Simulation summary

crystal; space group; system; theory; result; experiment
LaVO3; Pnma, orthorhombic; alternating spin-up and spin-down (010) planes; GGA-PBE; "mean density of states in a window of roughly ±0.4 eV centred on EF 0.480 states/eV per atom; maximum local spin moment 1.668 μ_B; energy difference E − EFM (reference initialized as FM) -23.84 meV per V atom"; LaVO3 (distorted perovskite, Pnma): ordered moment = 1.3 μB (for V, neutron scattering)
Li; Fm-3m, cubic; -; PBEsol+SOC; "mean density of states in a window of roughly ±0.2 eV centred on EF 0.497 states/eV per atom; average vF 7.929 10⁵ m/s; G_Hill 5.70 GPa; Hill Young's modulus EH 15.05 GPa; elastic stiffness coefficient c11 16.33 GPa; elastic stiffness coefficient c12 12.72 GPa"; "Li (bcc, Im-3m): Young's modulus = 11.7 GPa; Li (phase not stated): shear modulus = 4.24 GPa (83 K)"
YNbO4; I-4m2, tetragonal; under an applied pressure of 12 GPa; GGA-PBEsol; computed electronic band gap 2.0 eV; YNbO4 (C2/c): optical gap = 4.4 eV (at an unstated temperature, from Tauc plots of transmittance, on a single crystal)
Al4GeSiS10; Pmn21; +1.6% biaxial strain in the (001) plane; PET-OMat-S (machine-learned potential); "strain energy 3.585 meV/atom; average in-plane stress (tensile positive) 1.623 GPa"; -
ordered NiGe0.5Si0.5; Pmc21, orthorhombic; -1% uniaxial strain parallel to [010]; GGA-PBE; "mean density of states in a window of roughly ±0.2 eV centred on EF 0.292 states/eV per atom; strain energy 0.437 meV/atom; σ_uniaxial (tensile > 0) -1.217 GPa"; -
ordered In0.2Ga0.2Al0.6P; Imm2, orthorhombic; biaxially strained by +2.4% in the (010) plane; GGA-PBEsol; "longest In bond length in the first coordination shell 2.549 Å; relative change in the (010) interplanar spacing -1.405 %"; -
Hf3NbC4; Pm-3m, cubic; -; GGA-PBEsol; "Poisson's ratio (Voigt–Reuss–Hill average) 0.203; longitudinal sound velocity vl (polycrystalline) 6.770 km s⁻¹; transverse elastic wave velocity in the polycrystal 4.133 km s⁻¹; Debye temperature from elastic constants 595.7 K"; -
Li4SrSe2I2; P4/mmm, tetragonal; -1% uniaxial strain parallel to [110]; HSEsol; computed minimum direct band gap 2.950 eV; -
NaCl-type KF; -; -; PET-OMAD-S (machine-learned potential); "G_Hill 17.92 GPa; Hill Young's modulus EH 45.15 GPa; elastic stiffness coefficient c11 66.09 GPa; elastic stiffness coefficient c12 13.95 GPa; elastic stiffness coefficient c44 13.88 GPa; Poisson's ratio (Voigt–Reuss–Hill average) 0.260"; shear modulus = 16 GPa, Young's modulus = 42.58 GPa (NaCl structure, polycrystal, 298 K, Voigt-Reuss-Hill average of single-crystal constants, from single-crystal elastic constants), C11 = 64.9 GPa (cubic, single crystal, 295 K), C12 = 15 GPa (cubic, single crystal, 298 K), C44 = 12.5 GPa (cubic, single crystal, 298 K), Poisson's ratio = 0.275 (isotropic average of measured elastic constants)
SnGeSi10; Cm, monoclinic; applied [001]–[010] shear of +2.25%; PBE0@PBE; computed electronic band gap 1.4 eV; -
LiNbSO; Pmm2, orthorhombic; -0.8% uniaxial strain parallel to [100]; GGA-PBE; "a 3.187 Å; cell length b 3.719 Å; cell length c 5.166 Å; crystal density 4.011 g cm⁻³; ⟨dNN⟩ 2.078 Å; shortest S nearest-neighbour distance 2.390 Å"; -
Cd2SnO4; Pbam; -; RPBE; formation energy from the elements -1.2 eV per atom; -